DFT (PBEsol) predicts that wurtzite InP in P63mc has a volume of 25.3 Å^3/atom. Measurements on InP (F-43m) find a volume of 25.27 Å³/atom (diffraction).
SevenNet-0 (machine-learned potential) predicts that monoclinic RuVO$_{4}$ in P2$_{1}$/c has a lowest zone-center optical phonon frequency (negative if imaginary) of 85.89 cm⁻¹.
optB88-vdW predicts that MgFBr in P63/mmc (+2.4% uniaxial strain along [1-100]) has an electron effective mass m* of 0.38 m₀.
PBE+D3(BJ) gives CuIn2 in P-3m1 (at 4 GPa) a density of electronic states g(E) within roughly 0.2 eV on either side of the Fermi level of 0.313 states/eV per atom and an average band velocity magnitude at E$_{F}$ of 11.22 10⁵ m/s.
DFT (PBE) predicts that cubic Sc$_{4}$Co$_{7}$Ge$_{6}$ in Im$\bar{3}$m has a formation energy from the elements of -0.61 eV atom⁻¹.
PBE+D3(BJ) gives trigonal HfSnS$_{4}$ in P3m1 (ε$_{biax}$ = -1% in the (0001) plane) an electron effective mass m* of 0.52 m₀.
DFT (PBE) gives orthorhombic HfVO$_{4}$ in Cmmm (+0.8% uniaxial deformation along [100]) a volume of 11.5 Å^3/atom.
DFT (PBE) gives CrFeB2 in I41md (+1% uniaxial strain along [110]) a lattice parameter a of 2.943 Å, a c-axis lattice parameter of 15.31 Å, a mass density of 6.483 g/cm³, an average nearest-neighbor distance of 1.974 Å, a d$_{min}$(Fe–first shell) of 2.146 Å and a distance from Fe to its farthest first-shell neighbor of 2.220 Å.
r2SCAN meta-GGA gives orthorhombic Rb$_{2}$Na$_{3}$CrO$_{4}$ in Ibam a largest single-site spin moment (m$_{max}$) of 2.740 μ_B.
MACE-MPA-0 (machine-learned potential) predicts that trigonal TiSiO$_{4}$ (titanium orthosilicate) in P$\bar{3}$m1 has a Hill-averaged shear modulus G$_{H}$ of 27.17 GPa, a polycrystalline Young's modulus (Hill) of 75.32 GPa, a stiffness matrix element C11 of 141.2 GPa, a stiffness matrix element C12 of 82.80 GPa, a stiffness matrix element C13 of 86.22 GPa and a stiffness matrix element C33 of 218.9 GPa.
HSE06 hybrid DFT gives orthorhombic LaBi$_{2}$AlO$_{6}$ in Pmn2$_{1}$ a calculated E$_{gap}$ of 3.07 eV.
DFT (PBEsol) predicts that orthorhombic AuFeSe$_{2}$ in Amm2 has a lattice parameter a of 17.14 Å, a unit-cell edge length b of 4.086 Å, a c-axis lattice parameter of 7.404 Å, a mass density of 7.894 g/cm³ and an average nearest-neighbor distance of 2.450 Å.
DFT (PBEsol) gives a two-dimensional (2D) nanosheet of WSSe (in-plane strain: +0.75%, biaxial) a ΔE vs. the undeformed cell of 1.542 meV per atom and a mean normal membrane stress (tension positive) of 1.229 N/m.
DFT-LDA gives cubic V$_{3}$Sb$_{7}$ in Im$\bar{3}$m a volume of 20.8 Å^3/atom.
rev-vdW-DF2 gives SnPtS2Se2 in P2/m (remark: doubtful: the gap is so narrow that the bands may be inverted) an electron effective mass m* of 0.61 m₀.
WC predicts that orthorhombic IrRhAl in Pmmm has an average band velocity magnitude at E$_{F}$ of 4.026 10⁵ m/s.
MACE-MPA-0 (machine-learned potential) predicts that gallium(III) antimonide-I (remark: without LO-TO splitting) has an ω$_{max}$(Γ) of 199 cm⁻¹. Measurements on it find a highest zone-centre phonon of 226 cm⁻¹ (by Raman scattering, on a bulk sample).
DFT (PBE) gives rhombohedral PbZnSSe in R3m a lowest zone-center optical phonon frequency (negative if imaginary) of 28.34 cm⁻¹.
r2SCAN meta-GGA gives rhombohedral La$_{2}$Zn$_{17}$ in R$\bar{3}$m (+2.25% uniaxial deformation along [1$\bar{1}$00]) a density of electronic states g(E) within roughly 0.4 eV on either side of the Fermi level of 0.252 states/eV per atom.
SCAN predicts that trigonal CsTlBr$_{2}$ in P$\bar{3}$m1 has a lowest zone-center optical phonon frequency (negative if imaginary) of 27.97 cm⁻¹.
DFT (PBEsol) predicts that trigonal ordered AlP$_{0.5}$As$_{0.5}$ in P3m1 ([1$\bar{1}$00]–[0001] shear strain: +2.4%) has a calculated E$_{gap}$ of 1.59 eV.
HSE06 hybrid DFT predicts that cubic Pb$_{2}$NiWO$_{6}$ (lead nickel tungstate) in Fm$\bar{3}$m (+1% uniaxial deformation along [001]) has a largest single-site spin moment (m$_{max}$) of 1.746 μ_B.
HSE06@PBE predicts that fluorite-type SrCl2 in Fm-3m has a calculated E$_{gap}$ of 6.47 eV. In the lab, SrCl2 (Fm-3m) shows a band gap of 7.5 eV.
DFT (PBEsol) predicts that monoclinic WP$_{2}$ (tungsten diphosphide) in C2/m has a volume of 14.4 Å^3/atom. Measurements on it find a volume of 14.60 Å³/atom (diffraction).
rev-vdW-DF2 predicts that monoclinic CrMoO$_{6}$ in P2$_{1}$/m (ε$_{biax}$ = -1.5% in the (001) plane) has a calculated E$_{gap}$ of 1.25 eV.
r²SCAN+D4 predicts that tetragonal ordered AgCl$_{0.5}$I$_{0.5}$ in P4mm has a direction-averaged hole mass m$_{h}$ (harmonic mean) of 0.753 m₀.
r2SCAN meta-GGA predicts that rhombohedral Hf$_{3}$Te$_{4}$ in R$\bar{3}$m has a density of electronic states g(E) within roughly 0.2 eV on either side of the Fermi level of 0.680 states/eV per atom.
PET-OMat-S+D3(BJ) (machine-learned potential) predicts that chalcopyrite copper indium selenide in I$\bar{4}$2d has a lowest zone-center optical phonon frequency (negative if imaginary) of 48.29 cm⁻¹.
DFT (PBE) gives ramsdellite manganese(IV) oxide (ε$_{biax}$ = +3% in the (001) plane) a magnetic moment per atom of 0.00 Bohr magnetons per atom.
DFT (PBEsol) predicts that monoclinic Nb$_{2}$W$_{5}$ in C2/m has a volume of 16.1 Å^3/atom.
MACE-MPA-0 (machine-learned potential) predicts that monoclinic MgCoGe$_{2}$N$_{4}$ in Cm has a formation energy from the elements of 0.06 eV atom⁻¹.
r2SCAN meta-GGA gives trigonal EuSnN$_{2}$ in P3m1 (under biaxial strain of +1.6% in the (0001) plane, other dimensions fixed) an average band velocity magnitude at E$_{F}$ of 1.500 10⁵ m/s and a largest single-site spin moment (m$_{max}$) of 6.265 μ_B.